formula  space group  functional  remark  result  measured
Nb3B4  Immm  DFT-r2SCAN  -  mean atomic volume 10 A^3/atom  volume 10.97 Å³/atom (diffraction)
WSTe/PtTeS vdW heterojunction  -  r2SCAN+rVV10 with HSE06 band edges  unreliable, as it has next to no gap; this method failed a lab check: barrier for holes  valence band offset (bottom layer relative to the top layer) -0.881 eV  -